Within HSE06+D3, PbSn$_2$WSe$_5$ (space group Pc) is found to have a calculated least direct gap of 1.01 eV, a calculated band gap with spin-orbit coupling of 0.69 eV, a density of 7.89 g/cm³ and an energy above competing phases of 42 meV/atom. Within HSE06, GdAg$_{15}$Hg$_8$CdGe$_7$Te$_{16}$Se$_{16}$ (space group P1) is found to have a calculated least direct gap of 0.71 eV. dibarium trisilicate (Ba$_2$Si$_3$O$_8$) (space group P2$_1$/c) was studied in HSE06, where its calculated least direct gap equals 6.23 eV, its calculated band gap with spin-orbit coupling equals 6.23 eV, its density equals 3.90 g/cm³ and its energy above competing phases equals 13 meV/atom. Experimentally, it has a density of 3.93 g/cm³. Maddrell's salt (sodium metaphosphate) was studied in HSE06, where its calculated least direct gap equals 7.23 eV. Within HSE06, K$_4$TiSiAs$_4$ (space group I222) is found to have a calculated least direct gap of 1.45 eV and a calculated band gap with spin-orbit coupling of 1.45 eV. Within HSE06, CaGaAlO4 (space group Imma) is found to have a calculated least direct gap of 5.06 eV. LaAuO$_2$ (space group R$\bar{3}$m) was studied in HSE06, where its calculated least direct gap equals 3.82 eV. In$_2$(CN$_2$)$_3$ (space group C2) was studied in HSE06, where its calculated least direct gap equals 2.13 eV. Within HSE06, YAl(BO3)2 (space group R-3) is found to have a calculated least direct gap of 7.51 eV, a calculated band gap with spin-orbit coupling of 7.41 eV, a density of 3.99 g/cm³ and an energy above competing phases of 20 meV/atom. orthorhombic-I HfO2 (space group Pbca) was studied in HSE06, where its calculated least direct gap equals 6.13 eV, its density equals 10.54 g/cm³ and its energy above competing phases equals 19 meV/atom. Experimentally, HfO2 (monoclinic, P21/c) has a smallest direct gap of 5.61 eV (powder, 300 K, diffuse reflectance). Experimentally, HfO2 (tetragonal, P42/nmc) has a density of 10.01 g/cm³ (theoretical density). Within HSE06, Li$_2$MgHfO$_4$ (space group P$\bar{4}$m2) is found to have a calculated least direct gap of 5.58 eV. Within HSE06, SrMo$_4$Re$_2$Se$_8$ (space group P$\bar{1}$) is found to have a calculated least direct gap of 1.88 eV and a calculated band gap with spin-orbit coupling of 1.67 eV. Within HSE06, Lu2Cr3O12 (space group Pbcn) is found to have a calculated least direct gap of 4.00 eV. WP8O14 (space group R-3m) was studied in HSE06, where its calculated least direct gap equals 3.83 eV and its calculated band gap with spin-orbit coupling equals 3.69 eV. Within HSE06, KBa$_7$Bi$_3$Te$_3$ (space group R3) is found to have a calculated least direct gap of 1.59 eV and a calculated band gap with spin-orbit coupling of 1.14 eV. NbMoTe3I (space group Pmmn) was studied in HSE06, where its calculated least direct gap equals 1.17 eV. rhombohedral copper(I) ferrite was studied in r2SCANh, where its calculated least direct gap equals 1.70 eV, its density equals 5.56 g/cm³ and its energy above competing phases equals 16 meV/atom. In the lab, it shows a density of 5.52 g/cm³ (delafossite, synthetic). Ti$_2$TaFe$_6$AlSi$_2$ (space group Immm) was studied in HSE06, where its calculated least direct gap equals 2.12 eV and its calculated band gap with spin-orbit coupling equals 1.84 eV. Within HSE06, strontium pyrotantalate (Sr$_2$Ta$_2$O$_7$) (space group Cmcm) is found to have a calculated least direct gap of 4.46 eV. In the lab, it shows a band gap of 4.6 eV (powder). Within HSE06, CdIn$_4$P$_4$Se (space group R3m) is found to have a calculated least direct gap of 1.25 eV and a calculated band gap with spin-orbit coupling of 1.21 eV. Within HSE06+D3, Cd$_2$ZnSe$_2$S (space group Cmc2$_1$) is found to have a calculated least direct gap of 2.09 eV, a calculated band gap with spin-orbit coupling of 2.00 eV, a density of 5.41 g/cm³ and an energy above competing phases of 21 meV/atom. NaAgSiS$_3$ (space group C222$_1$) was studied in HSE06, where its calculated least direct gap equals 3.18 eV. La$_2$(O$_2$)$_3$ (space group R$\bar{3}$c) was studied in HSE06, where its calculated least direct gap equals 5.71 eV and its calculated band gap with spin-orbit coupling equals 5.67 eV. Within HSE06+D3, Hg$_3$(BF$_4$)$_2$S$_2$ (space group I$\bar{4}$) is found to have a calculated least direct gap of 1.62 eV, a calculated band gap with spin-orbit coupling of 1.59 eV, a density of 5.70 g/cm³ and an energy above competing phases of 107 meV/atom.